{"compound": "YNi2B2C", "space_group": "I4/mmm", "system": "Ni-site Cu (Cu_Ni), x_Cu = 10%", "method": "DFT-PBEsol", "a-axis lattice constant [Å]": 3.508, "lattice parameter c [Å]": 10.36, "mean dopant-site bond length (CN = 4) [Å]": 2.135, "change in average atomic volume [%]": 0.638}
{"compound": "InGa3As4", "space_group": "P-43m", "method": "DFT-PBEsol", "a-axis lattice constant [Å]": 5.767, "density [g/cc]": 5.400, "mean NN distance [Å]": 2.483, "mean interatomic distance between gallium and its 4 nearest neighbouring atoms [Å]": 2.467}
{"compound": "ordered W0.5Mo0.5Se2", "space_group": "P-3m1", "method": "r2SCAN+D3(BJ)", "a-axis lattice constant [Å]": 3.301, "lattice parameter c [Å]": 26.10}
{"compound": "CoNi2Si6", "space_group": "P-3m1", "system": "Co-site Cu (Cu_Co), on 1 of 4 sublattice sites", "method": "DFT-PBE", "a-axis lattice constant [Å]": 3.823, "lattice parameter c [Å]": 9.457, "mean dopant-site bond length (CN = 8) [Å]": 2.394, "change in average atomic volume [%]": 1.483}
{"compound": "NaCu3TiSe4", "space_group": "P-43m", "system": "Na-site Cd (Cd_Na), on 1 of 4 sublattice sites", "method": "DFT-PBE", "a-axis lattice constant [Å]": 5.919, "mean dopant-site bond length (CN = 4) [Å]": 2.712, "change in average atomic volume [%]": 0.103}
{"compound": "Hf2GaSb3", "space_group": "P-4m2", "method": "DFT-r2SCAN", "a-axis lattice constant [Å]": 3.906, "lattice parameter c [Å]": 8.677, "observed": "a = 3.898, c = 8.627 Å (X-ray powder diffraction)"}
{"compound": "ordered CdS0.5Se0.5", "space_group": "R-3m", "method": "DFT-PBE", "a-axis lattice constant [Å]": 3.974, "lattice parameter c [Å]": 19.51}
{"compound": "GaAlP2", "space_group": "Cm", "system": "Ni substituting for Al (site 1 of 2), under +0.8% of biaxial strain in the (001) plane ({311} on the underlying cubic axes), 12.5% Ni", "method": "DFT-PBEsol", "a-axis lattice constant [Å]": 12.89, "length of lattice vector b [Å]": 3.891, "lattice parameter c [Å]": 6.578, "mean dopant-site bond length (CN = 4) [Å]": 2.220, "change in average atomic volume [%]": -1.145}